With r2SCAN, we obtain for tetragonal Au4Sn3Sb in I4/mmm a lattice constant a of 5.695 Å, a lattice constant c of 11.39 Å, a density of 11.38 g/cm³ and a mean distance to the nearest neighbour of 2.837 Å.
With PBEsol+DMFT, we obtain for 2H-VTe2 in P63/mmc (on the lattice of TaTe2) a largest lasting moment of a d shell in the paramagnet of 0.867 μB, a largest instantaneous moment of a d shell of 2.036 μB and a mass enhancement of the quasiparticles of 1.925.
With MVS, we obtain for tetragonal Gd2MoO6 in I-42m a net magnetic moment of 1.56 μB/atom.
Calculations on hexagonal ZrTe in P6_3mc with PET-OMat-S (machine-learned potential) yield a volume of 28.8 Å³/atom. As measured, ZrTe (P-6m2) has a volume of 23.63 Å³/atom (diffraction).
Calculations on α-Bi2SeO5 in Aem2 ([001]–[100] shear strain: +3.6%) with HSE06+D3(BJ) yield a calculated band gap of 4.09 eV.
With SevenNet-0 (machine-learned potential), we obtain for hexagonal Fe6In2SnSb in P-6m2 a shear modulus (Hill average) of 25.51 GPa, a Young's modulus (Hill average) of 70.54 GPa, an elastic constant C11 of 138.5 GPa, an elastic constant C12 of 109.2 GPa, an elastic constant C13 of 57.18 GPa and an elastic constant C33 of 176.6 GPa.
Calculations on cubic VWFe4 in F-43m with PBEsol yield a lowest optical phonon at the zone centre (negative if imaginary) of 54.20 cm⁻¹.
Calculations on monoclinic InCuSSe in C2/m with r2SCAN yield a formation energy of -0.51 eV/atom.